Computed values

USAs (P4/nmm, #129)
functional: mBEEF
average volume per atom: 20.7 Å³ per atom
experimental value: volume = 20.18 Å³/atom (diffraction)

Nb2MoN3 (I4/mmm)
functional: PET-OMat-S (machine-learned potential)
average volume per atom: 10.9 Å³ per atom

Ti6IrGa2 (P-62m)
functional: r2SCAN+rVV10
average volume per atom: 16.3 Å³ per atom

WVS2Se2 (P3m1, #156)
functional: rev-vdW-DF2
average volume per atom: 18.5 Å³ per atom

TiPt2Al (P4/mmm, #123), -3% (001) biaxial strain
functional: optB88-vdW
average volume per atom: 14.7 Å³ per atom

tetragonal thallium monosulfide (I4/mcm, #140)
functional: MACE-MPA-0 (machine-learned potential)
average volume per atom: 28.1 Å³ per atom
experimental value: volume = 25.76 Å³/atom (diffraction)

MgGeO3 (P4mm)
functional: r2SCAN+D3(BJ)
average volume per atom: 11.1 Å³ per atom
experimental value: MgGeO3 (C2/c): volume = 10.88 Å³/atom (293 K, diffraction)

CoNi2Sn8 (P-1, #2)
functional: MACE-MPA-0 (machine-learned potential)
average volume per atom: 22.1 Å³ per atom

Pt2AgNiSi4 (Pm), -1.5% biaxial strain in the (001) plane
functional: DFT-PBEsol
average volume per atom: 14.3 Å³ per atom

Ru2CoCu5 (P3m1)
functional: DFT (r2SCAN)
average volume per atom: 12.2 Å³ per atom

SrNi2P2 (I4/mmm)
functional: hybrid DFT (HSE06)
average volume per atom: 16.7 Å³ per atom

MoCr4Al (F-43m, #216), uniaxial [110] strain of +1.5%
functional: hybrid DFT (HSE06)
average volume per atom: 12.5 Å³ per atom

HoNi3B2 (P6/mmm, #191)
functional: LDA+U
remark: not the ground state
average volume per atom: 10.5 Å³ per atom

C2H6Hg (P21/c), at 1.5 GPa
functional: PBEsol+D3(BJ)
average volume per atom: 8.5 Å³ per atom

ScBr2I (C2/m, #12)
functional: rev-vdW-DF2
average volume per atom: 32.9 Å³ per atom

rocksalt copper(I) hydride
functional: DFT (LDA)
average volume per atom: 6.8 Å³ per atom
experimental value: CuH (P63mc): volume = 8.36 Å³/atom (diffraction)

Zn4P6N12O (I-43m, #217)
functional: DFT (r2SCAN)
average volume per atom: 11.2 Å³ per atom

In3AlP2As2 (P3m1, #156)
functional: PBE0
average volume per atom: 25.6 Å³ per atom

alpha-cristobalite silicon dioxide (P41212, #92)
functional: DFT-PBEsol
average volume per atom: 14.9 Å³ per atom
experimental value: volume = 14.27 Å³/atom (296 K, diffraction)

MgCd4Zn3S8 (P3m1), -0.8% uniaxial strain along [0001]
functional: DFT (r2SCAN)
average volume per atom: 22.7 Å³ per atom

W2SO5 (P4mm, #99)
functional: DFT (r2SCAN)
average volume per atom: 18.0 Å³ per atom

GaAl2BSb4 (Imm2, #44)
functional: DFT (r2SCAN)
average volume per atom: 26.5 Å³ per atom

Ta2MoWPt2Al10 (Fmm2, #42), at a pressure of 5 GPa
functional: vdW-DF2
average volume per atom: 15.7 Å³ per atom

Mg3Zn2STe4 (R3m, #160)
functional: DFT-PBEsol
average volume per atom: 29.0 Å³ per atom